## NbRuO$_4$ [Cmmm, no. 65], +0.75% shear strain between [100] and [010]
DFT (PBE) results
magnetic moment: 0.17 μB/atom

## TiNbSi$_4$ [C2/m, no. 12], +1.5% biaxial strain in the (001) plane
DFT-LDA results
D(E) averaged from about 0.4 eV below to about 0.4 eV above E$_F$: 0.411 states/eV per atom
total energy per atom referenced to zero strain: 5.050 meV/atom
mean in-plane normal stress in the tension-positive convention: 3.822 GPa

## CuZrSiAs [P4/nmm, no. 129], +2% biaxial strain in the (001) plane, other dimensions held
DFT (PBEsol) results
D(E) averaged from about 0.2 eV below to about 0.2 eV above E$_F$: 0.176 states/eV per atom
total energy per atom referenced to zero strain: 12.62 meV/atom
mean in-plane normal stress in the tension-positive convention: 6.252 GPa

## vacancy-ordered double perovskite Cs2SnCl6 [Fm-3m], +2.4% uniaxial strain along [001]
DFT (PBEsol) results
calculated band-gap energy: 2.57 eV
experiment: unstrained Cs2SnCl6 (Fm-3m): optical gap 4.89 eV (powder, diffuse reflectance)

## MgSe [P63mc]
TPSS results
calculated smallest valence-to-conduction band gap at the same k-point: 2.825 eV
experiment: MgSe (zinc blende, F-43m): band gap 4.05 eV (300 K)

## β-tin Si [I41/amd], +3% uniaxial strain along [110]
GFN1-xTB (tight binding) results
frequency of the lowest Γ-point optical mode (negative values denote imaginary frequencies): 123.8 cm-1

## Zn$_2$Cu$_5$Mn$_6$ [I$\bar{4}$2m, no. 121]
DFT (PBE) results
E$_f$: 0.17 eV per atom

## Al$_2$PSb [P3m1, no. 156]
r2SCAN+D4 results
calculated smallest valence-to-conduction band gap at the same k-point: 0.730 eV